crystal; space group; theory; atomic volume [Å^3/atom]; experiment
CdGa3SiP5; C2221; r2SCAN; 20.6; -
CaTe2; Pa-3; r2SCAN+rVV10; 35.5; -
SbTe; R-3m; rev-vdW-DF2; 33.9; -
Nb5Ni2B5; Cmcm; r2SCAN; 11.2; -
LuScNi4B4C2; P4/mmm; r2SCAN; 10.2; -
LiTiNbPd; P4/nmm; r2SCAN; 16.1; -
La3AgIn2Te8; I-42d; r2SCAN; 34.7; -
Pt5AsSe3; Pc; r2SCAN; 18.7; -
Cs3CuO3; P-1; r2SCAN+U; 22.8; -
Y5Ni2Bi; I4/mcm; r2SCAN; 25.0; -
BeSc2S4; Fd-3m; r2SCAN+rVV10; 18.8; -
TiSn3O8; Cmmm; r2SCAN; 11.7; -
SrBiO2Br; Pnma; HSE06+D3; 20.1; SrBiO2Br (Cmcm): volume 20.88 Å³/atom (diffraction)
Ti2Ta2WN6; C2/m; PBEsol; 10.3; -
BaLaSbSe; R3m; HSE06; 36.0; -
Rh2Te5; P-1; r2SCAN+rVV10; 24.4; -
MgHgTe2; R3m; r2SCAN+rVV10; 34.0; -
ZnInGeAs3; C2221; r2SCAN+rVV10; 24.2; -
KNdO2; P63/mmc; r2SCAN+rVV10; 17.5; -
LiOCN; R3m; r2SCAN; 10.8; -
Cu3TeSe2; Imm2; r2SCAN; 21.6; -
diopside (CaMgSi2O6); C2/c; r2SCAN; 11.0; volume 10.98 Å³/atom (diffraction)
ZnNi4O8; Imm2; r2SCAN+U; 10.1; -
Ni5Sb4Se; P63/mmc; r2SCAN; 16.8; -